Calculated properties

Q: What does DFT-HSE06 give for InCdTiCl₆ (space group #149)?
A: The computed Eg is 2.57 eV.

Q: What does DFT-PBEsol give for the (0 0 1) facet of Ni₅Ga₆ (space group #71) (17.8 Å slab)?
A: The computed Eg is 0.00 eV.

Q: What does r2SCAN+SOC give for the (1 1 0) facet of Nb₂RuTe₄ (space group #12) (10.6 Å slab)?
A: The computed Eg is 0.00 eV.

Task: estimate the HSE12s result for Ag7AuSn (space group Imm2).
Answer: computed Eg 0.00 eV

Q: What does DFT-HSE06 give for the (1 0 0) facet of Ca₂Pd₃ (space group #127) (7.0 Å slab)?
A: The computed Eg is 0.00 eV.

Q: What does DFT-HSE06 give for the (1 1 0) facet of MoCu (space group #123) (5.4 Å slab)?
A: The computed Eg is 0.00 eV.

Q: What does DFT-HSE06 give for the (0 1 0) facet of orthorhombic BeSiN₂ (space group #33) (11.5 Å slab)?
A: The computed Eg is 4.81 eV.

Q: What does DFT-PBEsol give for Zr₃RhCo₂Ga₃ (space group #189)?
A: The computed Eg is 0.00 eV.

Q: What does DFT-HSE06 give for the (1 0 1) facet of Hf₂Au₂In (space group #136) (10.2 Å slab)?
A: The computed Eg is 0.00 eV.

Q: What does HSE12s give for CdZnSe₂ (space group #31)?
A: The computed Eg is 2.02 eV.
In experiments on CdZnSe2 (alloy, F-43m), the band gap is 2.1 eV (experimental value quoted from Adachi's 2009 compilation).

Q: What does DFT (LDA) give for the (1 1 0) facet of RbIO₃ (space group #31) (10.9 Å slab)?
A: The computed Eg is 3.33 eV.
In the lab, bulk RbIO3 (R3m) shows an optical gap of 4.0 eV (at an unstated temperature).

Task: estimate the DFT-HSE06 result for the (0001) facet of Ag₃Zn₃Al (space group #176) (8.9 Å slab).
Answer: computed Eg 0.00 eV